First-principles data

compound	symmetry	system	functional	remark	result	observed
CoPt$_{2}$NiSi$_{4}$	Pm	+4.5% biaxial strain in the (001) plane, other dimensions held	DFT-PBE	-	D(E) averaged from about 0.2 eV below to about 0.2 eV above E$_{F}$ 0.351 states/eV per atom; energy relative to the unstrained structure 64.03 meV atom⁻¹; average in-plane stress (σ$_{xx}$ + σ$_{yy}$)/2 (tensile > 0) 14.77 GPa	-
ZrTi$_{3}$Si$_{4}$	Pm	-0.75% biaxial strain in the (001) plane	DFT-PBEsol	-	mean atomic volume 15 Å^3/atom	-
TaNbP2	P-6m2	-	PET-OMat-S (machine-learned potential)	-	elastic stiffness c44 184.1 GPa; ν$_{VRH}$ 0.242; v$_{L}$ (polycrystal) 6.384 km s⁻¹; transverse sound velocity v$_{t}$ of the polycrystalline aggregate 3.726 km s⁻¹; Debye temperature from elastic constants 487.5 K	-
Na$_{5}$CoSO$_{2}$	P4/mmm	-	vdW-DF-cx	-	magnetic moment per atom 0.2 μB per atom	-
KSbN$_{2}$O$_{8}$	R-3	-	WC	-	theoretical direct band gap 2.175 eV	-
Gd$_{3}$CSb	Pm-3m	+6.75% shear strain between [110] and [001]	DFT-PBE	-	mean NN distance 2.653 angstrom; shortest center-to-vertex distance in the Sb coordination polyhedron 3.404 angstrom; d$_{max}$ from Sb to its first coordination shell 3.570 angstrom	-
cubic SrTiO$_{3}$	-	+1.2% uniaxial strain along [111]	rigid-ion Morse (force field)	-	mean atomic volume 12 Å^3/atom	unstrained SrTiO3 (Pm-3m): volume = 11.91 Å³/atom (diffraction)
cubic perovskite TlMnF$_{3}$	-	-	DFT (LDA)	not the ground state	maximum local spin moment 4.890 μB	ordered moment = 4.9 μB (for Mn, neutron powder diffraction)
GaAl4Sb5	R3m	+0.75% biaxial strain in the (0001) plane	DFT (LDA)	-	directionally averaged hole effective mass (harmonic mean) 0.149 mₑ; energy relative to the unstrained structure 1.236 meV atom⁻¹; average in-plane stress (σ$_{xx}$ + σ$_{yy}$)/2 (tensile > 0) 0.920 GPa	-
Hf2V	P-3m1	-	PET-OMat-S (machine-learned potential)	-	E$_{form}$ 0.2 eV atom⁻¹	-
GaAlO$_{3}$	R32	-	DFT (LDA)	doubtful	directionally averaged hole effective mass (harmonic mean) 1.488 mₑ	-
theta-Al$_{2}$O$_{3}$	-	+1% biaxial strain in the (001) plane	DFT (LDA)	-	theoretical E$_{gap}$ 4.3 eV	unstrained Al2O3 (θ, C2/m): band gap = 7.4 eV
Pb$_{2}$Bi$_{2}$O$_{5}$	P2$_{1}$/c	-	DFT-PBE	doubtful	electron band mass 1.22 mₑ	-
Cs2LaYZn2Te6	C2/m	+1% uniaxial strain along [001]	DFT-PBE	-	directionally averaged hole effective mass (harmonic mean) 0.425 mₑ; energy relative to the unstrained structure 0.550 meV atom⁻¹; uniaxial normal stress (compression negative) 0.451 GPa	-
dhcp Al	P63/mmc	-	DFT-PBEsol	-	D(E) averaged from about 0.2 eV below to about 0.2 eV above E$_{F}$ 0.401 states/eV per atom	-
SnGeO$_{4}$	Cmmm	+1.5% shear strain between [010] and [001]	SevenNet-0 (machine-learned potential)	without LO-TO splitting	ω$_{max}$(Γ) 757 cm⁻¹	-
MoSSe	P-6m2	+0.75% biaxial strain in the (0001) plane	B3LYP	-	theoretical E$_{gap}$ 1.4 eV	MoSSe (Janus 1H monolayer, P3m1): optical gap = 1.75 eV (monolayer, 77 K, photoluminescence)
zinc-blende AlAs	F-43m	+3% shear strain between [001] and [110]	DFT-PBE	-	mean NN distance 2.467 angstrom; shortest center-to-vertex distance in the Al coordination polyhedron 2.467 angstrom; d$_{max}$ from Al to its first coordination shell 2.498 angstrom	-
lanarkite-type Pb$_{2}$MoO$_{5}$	-	+1% uniaxial strain along [010]	DFT (r2SCAN)	-	directionally averaged hole effective mass (harmonic mean) 2.152 mₑ; energy relative to the unstrained structure 0.243 meV atom⁻¹; uniaxial normal stress (compression negative) 0.613 GPa	-
TaNbTe$_{2}$Se$_{2}$	-	isolated sheet	DFT-PBE	-	D(E) averaged from about 0.2 eV below to about 0.2 eV above E$_{F}$ 0.777 states/eV per atom	-
LiCu$_{2}$P$_{2}$	I4/mmm	+1.2% uniaxial strain along [001]	DFT (LDA)	-	theoretical E$_{gap}$ 0.0 eV	-
Sr$_{2}$HfSnO$_{6}$	P4/mmm	-	MACE-MPA-0 (machine-learned potential)	-	E$_{form}$ -2.9 eV atom⁻¹	-
h-BN	P63/mmc	+2% uniaxial strain along [0001]	optB88-vdW	doubtful	directionally averaged hole effective mass (harmonic mean) 1.006 mₑ	-
YGaN$_{2}$	R-3m	-	hybrid DFT (HSE06)	-	theoretical direct band gap 3.174 eV	-
NaLi$_{3}$H$_{8}$N$_{4}$	C2	at 1.5 GPa	DFT-PBEsol	-	d$_{max}$ from N to its first coordination shell 1.032 angstrom; volumetric change -6.786 %	-
CaH12O6Br2	P321	-1% uniaxial strain along [0001]	DFT-PBEsol	without LO-TO splitting	ω$_{max}$(Γ) 3513 cm⁻¹	-
Ta$_{5}$W$_{2}$C$_{7}$	R-3m	-1% uniaxial strain along [1-100]	DFT (r2SCAN)	-	lattice constant c 53.89 angstrom; mass per unit volume 14.83 g/cm3; mean NN distance 2.196 angstrom; shortest center-to-vertex distance in the C coordination polyhedron 2.155 angstrom; d$_{max}$ from C to its first coordination shell 2.241 angstrom; mean transverse normal strain 0.278 %	-
NbMoAl$_{6}$	P-6m2	at 2.5 GPa	MACE-MPA-0 (machine-learned potential)	-	mean atomic volume 15 Å^3/atom	-
1T-PtSe$_{2}$	P-3m1	+1.5% shear strain between [1-100] and [0001]	rVV10	-	theoretical E$_{gap}$ 0.0 eV	PtSe2 (1T, P-3m1): band gap = 0.62 eV (film, bilayer, scanning tunneling spectroscopy)
Sn$_{3}$SiO$_{8}$	Immm	-	MACE-MPA-0 (machine-learned potential)	without LO-TO splitting	ω$_{max}$(Γ) 772 cm⁻¹	-
NaHZr2O5	Cm	-	r2SCAN+D3(BJ)	-	E$_{form}$ -2.9 eV atom⁻¹	-
Mg$_{2}$CdZnO$_{4}$	P3m1	at 3 GPa	DFT (LDA)	doubtful	ε(0) 8	-